DFT results

Crystal & Symmetry & Case & experimental value & Functional & Remark & Result \\
\hline
HfO8Si2Zr & I-4m2 & (110) plane strained biaxially by -4.5%, remaining dimensions unchanged & - & PBEsol & doubtful & energy relative to the unstrained cell 82.60 meV/atom \\
SnSi2 & P-3m1 & - & - & PBE & - & density of states within about 0.2 eV of the Fermi level 0.243 states/eV per atom \\
MoSe2Te2W & P3m1 & +2.25% shear deformation between [11-20] and [0001] & - & LDA & - & computed smallest direct gap 1.194 eV \\
CdGaInTe4 & P222 & - & - & r2SCAN & - & volume 34.6 Å³ per atom \\
BiFIn2 & P4/nmm & - & - & SevenNet-l3i5 (machine-learned potential) & - & formation energy -0.87 eV per atom \\
PbSnTe2 & P4/mmm & under uniaxial strain of -0.75% in the [100] direction & unstrained Pb0.5Sn0.5Te (alloy, cubic rocksalt, Fm-3m): highest zone-centre phonon = 29.04 cm⁻¹ (5 K, inelastic neutron scattering) & PBEsol & without LO-TO splitting & highest zone-center phonon frequency 87 cm⁻¹ \\
Si8TaW3 & Immm & - & - & PBEsol & doubtful: the average over energy may be far from the value at the Fermi level itself, and can even change the other way & density of states within about 0.4 eV of the Fermi level 0.233 states/eV per atom \\
In4SSe2Te & P3m1 & - & - & PBE+D3(BJ) & - & volume 29.8 Å³ per atom \\
rutile GeO2 & P42/mnm & - & band gap = 4.68 eV (rutile) & HSE06@PBE & - & computed band gap 2.96 eV \\
HfO8SiSn2 & Cmmm & (001) plane strained biaxially by +3%, remaining dimensions unchanged & - & PBEsol & - & mean distance to the nearest neighbour 1.949 Å; shortest distance from Sn to its first shell of neighbours 2.072 Å; longest distance from Sn to its first shell of neighbours 2.154 Å \\
Ba8Bi4FN & C2/m & - & - & PET-MAD-S 1.6 (machine-learned potential) & without LO-TO splitting & highest zone-center phonon frequency 400 cm⁻¹ \\
GaInO6Y2 & P-6m2 & +3.6% shear deformation between [11-20] and [0001] & - & PBE & - & computed smallest direct gap 2.400 eV \\
B4Mo & Immm & - & - & r2SCAN & - & density of states within about 0.4 eV of the Fermi level 0.087 states/eV per atom \\
A15 V3Pt & Pm-3n & - & a = 4.817 Å (X-ray powder diffraction) & PBE & - & lattice constant a 4.811 Å; density 10.38 g/cm³; mean distance to the nearest neighbour 2.476 Å; shortest distance from V to its first shell of neighbours 2.405 Å; longest distance from V to its first shell of neighbours 2.946 Å \\
YSi2 & P6/mmm & - & volume = 17.53 Å³/atom (diffraction) & PBE & - & volume 19.2 Å³ per atom \\
CdSSeZn & Pmm2 & (001) plane strained biaxially by -3%, remaining dimensions unchanged & - & PBE & doubtful & static dielectric constant 9.9 \\
WGeSiO6 & P2 & +1% biaxial strain in the (001) plane & - & PBE & - & longest distance from Si to its first shell of neighbours 1.645 Å; strain normal to the (001) plane -0.751 % \\
AlNaO4Si & P63 & - & AlNaO4Si (phase not stated): formation enthalpy = -2092.8 kJ/mol (298 K) & r2SCAN & - & formation energy -2.99 eV per atom \\
ordered Hf0.5Zr0.5Si & P21/m & ε_biax = +0.5% in the (001) plane & - & PBE & - & longest distance from Zr to its first shell of neighbours 2.911 Å; strain normal to the (001) plane -0.400 % \\
B4Fe3Ni & Cm & - & - & r2SCAN+rVV10 & doubtful: it includes the strain energy of another functional's geometry & formation energy -0.23 eV per atom \\
Ni2Si3 & P-3m1 & - & - & LAK & doubtful: it includes the strain energy of another functional's geometry & formation energy -0.04 eV per atom \\
ordered Cd0.25Zn0.75O & P3m1 & under uniaxial strain of +1.5% in the [0001] direction & - & PET-OMAD-S+D3(BJ) (machine-learned potential) & - & energy relative to the unstrained cell 1.205 meV/atom; uniaxial stress, positive in tension 2.129 GPa \\
O6Pb2SbSc & P4/mmm & (100) plane strained biaxially by +3.6%, remaining dimensions unchanged & - & r2SCAN+rVV10 & - & mean electron effective mass 0.32 electron masses \\
rocksalt NTi & Fm-3m & ε_biax = +0.75% in the (001) plane & - & optB88-vdW & without LO-TO splitting & highest zone-center phonon frequency 516 cm⁻¹ \\